Simulation summary

VO2 (C2/c) was studied in HSE06, where its calculated smallest valence-to-conduction band separation at the same k-point equals 2.31 eV. Ni3Fe3P2 (C2) was studied in r²SCAN, where its average net Bader charge per Fe atom equals 0.43 e, its average net Bader charge per Ni atom equals 0.03 e and its average net Bader charge per P atom equals -0.69 e. CuPd3La2As4 (P-4m2) was studied in r²SCAN, where its size of the Cu NMR quadrupolar coupling C_Q equals 2.89 MHz and its highest ν_NQR(Cu) equals 1.44 MHz. Within r²SCAN, SrSb2B4O12 (C2/c) is found to have an average net Bader charge per Sr atom of 1.76 e, an average net Bader charge per Sb atom of 3.17 e, an average net Bader charge per B atom of 2.43 e and an average net Bader charge per O atom of -1.48 e. Within r²SCAN+rVV10, CaPaCl6 (R-3) is found to have a magnitude of the Pa spin magnetic moment with spin-orbit coupling of 0.86 μB and a spin contribution to the total magnetic moment with SOC of 0.93 μB per formula unit. Within r²SCAN+U+rVV10, Mn2BrCl5 (Amm2) is found to have a Mn–Cl nearest-neighbor distance of 2.40 Å and a Mn–Br nearest-neighbor distance of 2.55 Å. Within r²SCAN, BaAgCr2O8 (P-1) is found to have a modulus of rigidity of 23.0 GPa, a Young's modulus of 59.7 GPa, a negative ratio of transverse to axial strain of 0.30, a theoretical density of 4.66 g/cm3, a B of 46.3 GPa and a universal anisotropy index A^U of 1.7. Within r²SCAN+rVV10 shifted to the HSE06 gap, CdCaCs2Cl6 (Fm-3m) is found to have a direct absorption onset at α = 10 μm⁻¹ of 6.41 eV, an α_dir(589 nm) of 0.00 per μm and a η_max of an ideal 0.5 μm thick solar cell (direct transitions only) of 0.0 %. C6H12N4O6 (P21/c) was studied in r²SCAN+rVV10, where its H–N nearest-neighbor distance equals 1.01 Å, its H–O nearest-neighbor distance equals 1.05 Å, its C–H nearest-neighbor distance equals 1.08 Å and its C–O nearest-neighbor distance equals 1.23 Å. Within r²SCAN shifted to the HSE06 gap, PuBa2O3N (Immm) is found to have an index of refraction for a-polarized light (589 nm) of 2.61, a n (E ∥ b, λ = 589 nm) of 2.10 and a refractive index along the c axis at 589 nm of 2.15. AlScGe2 (P4/mmm) was studied in r²SCAN, where its Re(ε) at 633 nm equals -17 and its imaginary relative permittivity (2nk) at 633 nm equals 23. In experiments on NiFe2 (alloy, Fm-3m), the bulk modulus is 101.6 GPa (298 K, adiabatic). Within r²SCAN, NiFe2 (Cmcm) is found to have a modulus of rigidity of 66.1 GPa, a Young's modulus of 177 GPa, a negative ratio of transverse to axial strain of 0.34, a theoretical density of 8.15 g/cm3, a B of 184 GPa and a universal anisotropy index A^U of 2.8. Ba2Au3Al4Si (P-4m2) was studied in r²SCAN, where its interband imaginary permittivity ε″ at 0.5 eV equals 81, its interband imaginary permittivity ε″ at 0.75 eV equals 48, its interband imaginary permittivity ε″ at 1 eV equals 35, its interband imaginary permittivity ε″ at 1.25 eV equals 26, its interband imaginary permittivity ε″ at 1.5 eV equals 22 and its interband imaginary permittivity ε″ at 2 eV equals 17. Within r²SCAN, ThGe (Fm-3m) is found to have a stiffness coefficient c11 of 209 GPa, a stiffness coefficient c12 of 31.8 GPa and a stiffness coefficient c44 of 31.3 GPa. Within r²SCAN, Ni7Sr2 (R-3m) is found to have a DOS at E_F of 0.73 per eV per atom. Within r²SCAN with spin–orbit coupling, C20H14F4O4 (P-1) is found to have a hole-band spin splitting of 0.00 meV, a coefficient α of the SOC-induced valence-band spin splitting of 0.00 eV Å, a conduction band spin-splitting energy of 0.00 meV and a spin-splitting coefficient α for conduction electrons of 0.00 eV Å.